Calculated properties

Q: What does HISS+SOC give for Mg2HgZn2Te5 (I-4m2, #119) (pressurized to 1.5 GPa)?
A: The computed bandgap energy is 2.0 eV.

Task: estimate the r²SCAN result for AgAl2S3I (Cm).
Answer: computed bandgap energy 2.4 eV

Task: estimate the HSE06 result for Y2CrN3 (C2/m, #12).
Answer: net spin moment 0.0 μB/atom

Task: estimate the G0W0+BSE result for Be2AsN3 (Cmc2_1, #36).
Answer: BSE refractive index at 589 nm 2.208

Task: estimate the r²SCAN result for Pd10ZnIn (C2/m).
Answer: computed bandgap energy 0.0 eV

Q: What does r²SCAN give for Cd4Co (I4/m) (+0.75% biaxial strain in the (001) plane)?
A: The lowest zone-center optical phonon frequency (negative if imaginary) is 28.80 cm⁻¹.

Task: estimate the r²SCAN result for TaMoSi2C4 (P3m1, #156) (pressurized to 4 GPa).
Answer: near-Fermi-level density of states (DOS, window half-width ≈ 0.2 eV) 0.391 states/eV per atom

Q: What does r²SCAN give for ZnO (+1.2% (10-10) biaxial strain)?
A: The V/N is 12 A^3/atom.
In the lab, unstrained ZnO (P63mc) shows a volume of 11.90 Å³/atom (298 K, diffraction).

Q: What does HSE06 give for MnAl4 (Im-3m, #229)?
A: The V/N is 18 A^3/atom.

Q: What does HSE06+D3(BJ) give for TiWS3Se (P3m1)?
A: The V/N is 18 A^3/atom.

Q: What does HISS give for LiGaSSe (R3m, #160)?
A: The computed direct band gap is 1.146 eV.

Task: estimate the r²SCAN result for Cs2TeCl2Br4 (I4/mmm, #139).
Answer: lowest zone-center optical phonon frequency (negative if imaginary) 25.53 cm⁻¹

Task: estimate the LDA result for ScNbO4 (C2/m, #12).
Answer: conduction-band effective mass 0.95 m_e

Q: What does r²SCAN give for SiGe (Imm2, #44)?
A: The V/N is 21 A^3/atom.

Q: What does HSE06 give for Ga2S2Se (Cc) (remark: without LO-TO splitting)?
A: The highest phonon wavenumber at q = 0 (without LO–TO splitting) is 402 cm⁻¹.

Task: estimate the HSE06+D3 result for CuAgB2O4 (C2, #5).
Answer: V/N 12 A^3/atom